Computed values

Compound	Space group	Case	Theory	Remark	Calculated electronic band gap [eV]	lab value
AcZn2PN4	I-42m	-	HSE06	-	2.70	-
Ir4Sn3Pb5	P-43m	-	HSE06	-	0.00	-
2H-tungsten disulfide	#194	-	rev-vdW-DF2	-	0.96	band gap 1.35 eV (2H, single crystal, 300 K, indirect, optical absorption)
monoclinic Na2CaCl4	#12	-	HSE06	-	6.43	-
rhombohedral VGaO2	#166	-	HSE06	doubtful: a missing or small moment may come from starting with too little spin, or none	0.00	-
triclinic In2GaAlSb3As	#1	biaxially strained by +2% in the (001) plane, cell otherwise fixed	HSE06	-	0.50	-
monoclinic Zn3In3AsP2Te3	#8	-	HSE06	-	1.15	-
chalcopyrite zinc silicon nitride	-	-	HISS	-	5.30	-
cubic VWTiRu	#216	-	PBEsol	-	0.00	-
tetragonal ordered Li3Sb0.5As0.5	#129	2:2 superlattice	HSE06	-	1.45	-
orthorhombic V2Al	#63	biaxially strained by +3% in the (010) plane, cell otherwise fixed	r²SCAN	-	0.00	-
tetragonal Ba2SrLa3Ca6	#107	-1.5% equibiaxial strain in (110)	HSE06	-	0.00	-
trigonal Al2WO6	#162	-1.2% equibiaxial strain in (0001)	r²SCAN+D3(BJ)-ATM	-	2.95	-
CuGa5Te8	P-42m	-	PBEsol+D3(BJ)	-	0.30	-
AgAlTe2	P-4m2	on the lattice of AgGaTe2	B1WC	-	1.46	unstrained AgAlTe2 (I-42d): band gap 2.35 eV
tetragonal ordered Mg0.4Zn0.6O	#119	biaxially strained by -3% in the (001) plane, cell otherwise fixed	OFR2	-	1.46	Mg0.4Zn0.6O (alloy, wurtzite, P63mc): optical gap 4.35 eV (film, 298 K, direct-gap plot, excitonic edge, barrier layer, optical transmittance)
trigonal Ti3S2Se3Te	#156	under +1.8% shear between [11-20] and [1-100]	HSE06	-	0.00	-
orthorhombic InAl2PAs2	#44	under 0.5 GPa	GLLB-SC	-	2.62	-
cubic antiperovskite Ca3SnO	-	biaxially strained by +2.25% in the (110) plane, cell otherwise fixed	r²SCAN	doubtful: the gap is so narrow that the bands may be crossed or inverted	0.14	-
Mo2AsP	Pmc21	-	HISS	-	0.00	-
monoclinic In3Al3As3N2Sb	#8	-	HISS+SOC	-	0.00	-
tetragonal CoIr2NiSi2	#82	-	r²SCAN	-	0.00	-
tetragonal AgCu2Al	#119	-	HSE06	-	0.00	-
CuSnBi	P63mc	at 2 GPa	WC	-	0.00	-
tetragonal BaCo2Ge2	#139	in the unit cell of CaCo2Ge2	HSE06	-	0.00	-
tetragonal KNaZnTe2	#119	-	GW (G0W0@r²SCAN)	-	2.22	-
monoclinic Cd3SSe2	#9	-	HSE06	-	1.66	-
rhombohedral niobium disulfide	#166	-1% equibiaxial strain in (0001)	rVV10	-	0.00	unstrained NbS2 (2H, P63/mmc): band gap 0 eV (a metal, no gap)
cubic RhSn2	#225	-2% equibiaxial strain in (001)	r²SCAN	-	0.00	unstrained RhSn2 (C16, I4/mcm): band gap 0 eV (a metal, no gap)
monoclinic Mg2Sb2SeS3I2	#8	-	r²SCAN	-	1.50	-
rhombohedral Ga5AlP2As4	#146	uniaxial [1-100] strain of +3.6%	HSE06	-	1.29	-
MgCdTe2	Pmn21	-	LDA	-	1.21	-